First-principles data

DFT-PBEsol run on TiO2 in Pnma, No. 62 finished: volume = 16.5 Å3/atom [expt.: TiO2 (P42/mnm): volume = 10.39 Å³/atom (300 K, diffraction)]
HSE12s run on MnNiSe2O8 in P-3m1 (remark: not the ground state) finished: volume = 12.7 Å3/atom
r2SCAN+D3(BJ) run on V3NbW2Ag2 in Pmm2, No. 25, at 3 gigapascals finished: volume = 15.1 Å3/atom
BLYP run on CsBrF2 in P63/mmc finished: volume = 33.5 Å3/atom
MACE-MPA-0 (machine-learned potential) run on SnGe in P6_3mc, No. 186 finished: volume = 28.6 Å3/atom
DFT-HSE06 run on Ta5Re3 in P4/mmm, No. 123 finished: volume = 16.6 Å3/atom
DFT-PBEsol run on MgY2Ag in Fm-3m finished: volume = 24.5 Å3/atom
rSCAN run on RhGe2 in Fm-3m finished: volume = 17.0 Å3/atom
MACE-MPA-0 (machine-learned potential) run on Y4Al5Zn in Amm2, No. 38 finished: volume = 22.0 Å3/atom
GFN1-xTB (tight binding) run on In7PAs6 in R3m, No. 160 finished: volume = 27.9 Å3/atom
DFT-PBEsol run on Y5CoAu4 in P4/mmm, No. 123 finished: volume = 21.5 Å3/atom
DFT-r2SCAN run on Pb2Zn2SeTe3 in P-4m2, No. 115 finished: volume = 34.7 Å3/atom
DFT-r2SCAN run on Y4N3 in R-3m, No. 166, at 16 gigapascals finished: volume = 15.5 Å3/atom
PET-OMAD-S+D3(BJ) (machine-learned potential) run on Sn3P4 in P-43m, +0.8% biaxial strain in the (111) plane finished: volume = 23.5 Å3/atom
DFT-PBEsol run on Hf4WCN4 in I4mm, No. 107 finished: volume = 11.2 Å3/atom
PET-OMAD-S (machine-learned potential) run on Cs2PdSe2 in Immm finished: volume = 31.1 Å3/atom
SOGGA run on Mn3Ge in P6_3/mmc, No. 194, at 16 gigapascals finished: volume = 10.7 Å3/atom
DFT-PBEsol run on Zn3Se2S in Pm, No. 6 finished: volume = 21.3 Å3/atom
MACE-MPA-0 (machine-learned potential) run on Lu2TiNbO7 in Cmcm, No. 63 finished: volume = 12.3 Å3/atom
DFT-PBEsol run on Fe7InN2 in Fm-3m, +1.5% biaxial strain in the (001) plane finished: volume = 10.9 Å3/atom
PET-MAD-S 1.6 (machine-learned potential) run on TiCoSi in Pnma, No. 62, at 4 gigapascals finished: volume = 12.5 Å3/atom
DFT-r2SCAN run on ZnCdSe2 in R3m, No. 160 finished: volume = 25.7 Å3/atom
r2SCAN+rVV10 run on SnC6Si in Amm2 finished: volume = 15.7 Å3/atom
WC run on antiperovskite Ba3SnO in Pm-3m, -3% biaxial strain in the (001) plane finished: volume = 30.2 Å3/atom [expt.: unstrained Ba3SnO (Pm-3m): volume = 32.34 Å³/atom (diffraction)]
SevenNet-l3i5 (machine-learned potential) run on CrB3 in R-3m, No. 166 finished: volume = 7.5 Å3/atom
TM run on RbBaHgBi in F-43m, No. 216 finished: volume = 37.5 Å3/atom
DFT-r2SCAN run on Rb3SbF6 in R3, No. 146 finished: volume = 20.4 Å3/atom
DFT-r2SCAN run on Ga5N2PAs2 in R3m, No. 160 finished: volume = 17.5 Å3/atom
rev-vdW-DF2 run on SiBr3 in R-3, No. 148 (remark: doubtful: two programs disagree under rev-vdW-DF2) finished: volume = 32.9 Å3/atom [expt.: SiBr3 (C2/m): volume = 33.76 Å³/atom (173 K, diffraction)]
HISS run on Sr2Pd3CdBi4 in P-4m2 finished: volume = 26.3 Å3/atom
DFT-r2SCAN run on TiPt2Al in P4/mmm, -2% biaxial strain in the (001) plane finished: volume = 14.5 Å3/atom
r2SCAN+D3(BJ) run on C28H22O2S4 in P2_1/c, No. 14, at 1 gigapascals finished: volume = 9.8 Å3/atom [expt.: C28H22O2S4 (P21/c) at ambient pressure: volume = 10.96 Å³/atom (173 K, diffraction)]